Calculated properties

According to MACE-MPA-0+D3(BJ) (machine-learned potential), MgVF6 in C2/m (-1% biaxial strain in the (100) plane) has an atomic volume of 14.2 Å³/atom. According to DFT-PBEsol, MnPt4CoNi3 in Imm2 has a magnetic moment per atom of 0.89 μ_B/atom. According to DFT-r2SCAN, Sr2IrO4 in P4/mmm (remark: doubtful) has a m_h* (harmonic average over directions) of 0.674 m_e. At the DFT-r2SCAN level, YRh2GaSn in P4/nmm shows an atomic volume of 19.3 Å³/atom. According to r2SCAN-L, Ca3ZnO in Pm-3m has an electronic density of states near the Fermi level (within about 0.2 eV) of 0.593 states/eV per atom. At the MGGAC level, Pt5Cu in P-62m shows an electronic density of states near the Fermi level (within about 0.2 eV) of 1.558 states/eV per atom. According to HSE12s, MgInGaSiO6 in R3 has a theoretical band gap of 5.18 eV. According to PET-MAD-S 1.6 (machine-learned potential), MgPd5Zn2 in I4/mmm has a C44 of 76.32 GPa, a Hill-averaged Poisson ratio of 0.339, a polycrystalline longitudinal sound velocity of 4.399 km/s, a speed of sound (shear waves, polycrystal) of 2.169 km/s and a θ_D from elastic constants of 296.6 K. According to AM05, CrIr3 in Pm-3m (+2.25% shear strain between [110] and [001]) has an electronic density of states near the Fermi level (within about 0.2 eV) of 0.713 states/eV per atom, a mean magnitude of the group velocity on the Fermi surface of 5.728 10⁵ m/s, an electron spin polarization in an energy window around E_F of 38.63 %, a highest spin magnetic moment among all atomic sites of 1.555 Bohr magnetons, a strain energy of 6.372 meV atom⁻¹ and a tangential stress of 6.788 GPa. At the DFT-HSE06 level, PbAl2HfO6 in Amm2 shows a formation enthalpy of -2.80 eV per atom. At the DFT-PBEsol level, Pd4Co4Si3Ge in I4mm shows a volumetric mass density of 9.009 g/cc, an average nearest-neighbor distance of 2.309 Å, a unit-cell parameter a of 4.985 Å, a unit cell dimension c of 12.14 Å and a ⟨d_NN⟩ (Co site, 12-fold coordination) of 2.536 Å. According to DFT-PBEsol, Fe2PdPtTe8 in C2/m has a maximum first-shell bond length around tellurium of 2.735 Å. At the OFR2 level, ScNi2Pt2Au in Imm2 (+2.4% biaxial strain in the (001) plane) shows an electronic density of states near the Fermi level (within about 0.2 eV) of 0.835 states/eV per atom. At the rigid-ion Morse (force field) level, Mg7MnO8 in P4/mmm shows a modulus of rigidity (Hill average) of 97.18 GPa, a polycrystalline Young's modulus (Hill) of 243.0 GPa, a C11 of 284.8 GPa, a C12 of 100.2 GPa, a C13 of 100.6 GPa and a C33 of 286.9 GPa. According to DFT-r2SCAN, Rh5GaAs in P4/mmm (on the lattice of Pt5GaAs) (remark: doubtful: two programs disagree under PBEsol) has a n at 193 nm of 1.362. At the HSE06+D3 level, ScBr2I in C2/m (-1.2% biaxial strain in the (001) plane) shows a maximum first-shell bond length around iodine of 2.870 Å and a relative change in the (001) interplanar spacing of 0.582 %. According to PET-OMat-S (machine-learned potential), AgCu2GaTe4 in Pmm2 has a ΔE relative to the I-42m configuration of 5.994 meV atom⁻¹. According to DFT (LDA), Hg6Se4TeS in C222 (on the lattice of Cd6Se4TeS) has a theoretical band gap of 0.00 eV. At the HSE06+D3 level, C12H8O2S in C2/c (at 1.5 GPa) shows an atomic volume of 9.5 Å³/atom. When C12H8O2S (C2/c) at ambient pressure is measured, the volume is 10.61 Å³/atom (173 K, diffraction). At the DFT (LDA) level, ZrPdSi in P-62m shows an atomic volume of 15.8 Å³/atom. According to PET-OMAD-S+D3(BJ) (machine-learned potential), YInSe3 in R3m has a modulus of rigidity (Hill average) of 20.30 GPa, a polycrystalline Young's modulus (Hill) of 53.03 GPa, a C11 of 78.56 GPa, a C12 of 30.85 GPa, a C13 of 29.37 GPa and a C33 of 74.99 GPa. At the DFT-PBEsol level, Pb7SnSe8 in Fm-3m shows a polycrystalline longitudinal sound velocity of 3.398 km/s, a speed of sound (shear waves, polycrystal) of 1.918 km/s and a θ_D from elastic constants of 209.2 K. At the DFT-PBEsol level, MnCo2Ni4Pt in Fmm2 shows an electronic density of states near the Fermi level (within about 0.2 eV) of 1.080 states/eV per atom, an electron spin polarization in an energy window around E_F of -59.87 % and a highest spin magnetic moment among all atomic sites of 3.228 Bohr magnetons. According to PET-OMat-S (machine-learned potential), Ga3AlN2As2 in Pm (-1% biaxial strain in the (001) plane) has an atomic volume of 16.5 Å³/atom.